First-principles data

Formula & Symmetry & System & measured & Functional & Remark & Result \\
\hline
ordered Ta0.5Nb0.5C & P4/mmm & - & - & optB88-vdW & - & V/N 11.3 Å3/atom \\
AlBNAs & R3m & - & - & DFT-HSE06 & - & theoretical E_gap 0.99 eV \\
IrCu & P-6m2 & - & - & DFT-r2SCAN & - & product of resistivity and electron mean free path, averaged over directions 6.537 10⁻¹⁶ Ω m²; ρλ figure of merit for basal-plane transport 5.884 10⁻¹⁶ Ω m²; out-of-plane (c-axis) ρλ product 8.404 10⁻¹⁶ Ω m²; ν_H 0.338; polycrystalline P-wave velocity 4.876 km/s; transverse sound velocity v_t of the polycrystalline aggregate 2.411 km/s \\
ordered Rb0.5K0.5Br & P4/mmm & - & - & DFT-HSE06 & - & theoretical E_gap 5.60 eV \\
AlBPSb & P3m1 & at 3 GPa & - & DFT-r2SCAN & - & effective mass of electrons 0.27 m_0 \\
L12 Sc3In & - & - & - & DFT-PBE & - & electronic DOS in a window of about ±0.2 eV centered on the Fermi energy 1.869 states/eV per atom; mean Fermi velocity ⟨v_F⟩ 1.692 10⁵ m/s; modulus of rigidity (Hill average) 33.10 GPa; VRH Young's modulus 84.15 GPa; elastic stiffness c11 93.88 GPa; elastic stiffness c12 45.03 GPa \\
gallium arsenide (GaAs) & - & - & thermal conductivity = 0.44 W/(cm K) & DFT-PBEsol & - & average lattice thermal conductivity at 300 K 36.25 W/(m·K); mean phonon thermal conductivity κ_ph at 300 K, excluding phonon-isotope scattering 36.99 W/(m·K) \\
alpha-tin & Fd-3m & +2.4% biaxial strain in the (111) plane, other dimensions held & - & DFT-PBEsol & - & average nearest-neighbor distance 2.866 Å; minimum first-shell coordination distance d_min of Sn 2.866 Å; largest Sn–ligand distance in the first coordination shell 2.882 Å \\
YRu3B2 & P6/mmm & - & Debye temperature = 420 K (polycrystal, calorimetric, low-temperature heat capacity) & DFT-PBEsol & - & elastic stiffness c33 427.0 GPa; elastic stiffness c44 127.5 GPa; ν_H 0.295; polycrystalline P-wave velocity 6.664 km/s; transverse sound velocity v_t of the polycrystalline aggregate 3.592 km/s; Debye temperature derived from elastic moduli 509.6 K \\
CrB-type calcium monosilicide & - & - & - & WC & doubtful & mean Fermi velocity ⟨v_F⟩ 3.505 10⁵ m/s \\
delta-titanium hydride & Fm-3m & - & - & DFT-PBEsol & doubtful: the cell is unstable against strain in DFT & elastic stiffness c11 127.9 GPa; elastic stiffness c12 163.8 GPa; elastic stiffness c44 -14.11 GPa \\
FeAg & P4/mmm & - & - & DFT-PBE & - & electronic DOS in a window of about ±0.4 eV centered on the Fermi energy 0.881 states/eV per atom; spin polarisation in the vicinity of the Fermi level -66.00 %; maximum local spin moment 2.807 Bohr magnetons \\